crystal; symmetry; functional; remark; result; experimental value
monoclinic Pb2Nb2O15Se4; C2/c, No. 15; BLYP; -; ΔEf -1.51 eV per atom; -
B1 lead telluride; -; rVV10; -; ωTO(Γ) 30.6 1/cm; zone-centre TO phonon 32.2 cm⁻¹ (300 K)
tetragonal La3Si2; P4/mbm, No. 127; revPBE; -; net spin moment 0.00 μB per atom; -
orthorhombic RbTiO(AsO4) (rubidium titanyl arsenate); Pna21, No. 33; HSEsol; -; ion-clamped dielectric constant 3.33; -
rock-salt europium telluride; -; PBE; -; bulk modulus B0 34 GPa; bulk modulus 35.7 GPa (77.6 K)
EuB6; Pm-3m; r²SCANh; -; a-axis length 4.161 Å; a = 4.185 Å (cubic hexaboride, diffraction)
tetragonal Ti2Sm2O5S2; I4/mmm, No. 139; PBE; -; c-axis length 23.231 Å; a = 3.819, c = 22.964 Å (diffraction)
orthorhombic HgGdCsSe3; Cmcm, No. 63; HSE06+D3; -; calculated energy gap 2.42 eV; band gap 2.54 eV (orthorhombic, single crystal, (010) face)
CdSc2S4; Fd-3m; LDA; -; a-axis length 10.559 Å; a = 10.733 Å (spinel)
CuH; P63mc; vdW-DF2; -; bulk modulus B0 78 GPa; bulk modulus 72.5 GPa (298 K, DAC XRD compression)
rhombohedral CdCl2 (cadmium chloride); R-3m, No. 166; B3LYP; "it relaxed far from the starting structure; without LO-TO splitting"; highest phonon wavenumber at q = 0 (without LO–TO splitting) 209 1/cm; -
C14 Laves phase Fe2Nb; -; r2SCAN; -; ΔEf -0.02 eV per atom; formation enthalpy -14.7 kcal/mol, or -0.212 eV/atom (298 K)